With r2SCAN, we obtain for B2 LuIr a magnetic moment per atom of 0.03 Bohr magnetons per atom. With PBE+U, we obtain for Ni₂Mo₃O₈ (space group P6₃mc, #186) a local spin moment on Ni of 1.71 Bohr magnetons. In the lab, it shows an ordered moment of 1.1 μB (hexagonal, polar honeycomb M2Mo3O8 type, single crystal, for Ni, 2 K, single-crystal neutron diffraction). With PBE, we obtain for layered perovskite lanthanum dititanate (space group P2₁, #4) a ΔE_f of -3.33 eV atom⁻¹. Calculations on Swarts reagent (space group Ama2, #40) with revPBE yield a ΔE_f of -2.25 eV atom⁻¹. Experimentally, SbF3 (Ama2) has a formation enthalpy of -915.5 kJ/mol (orthorhombic, 298 K).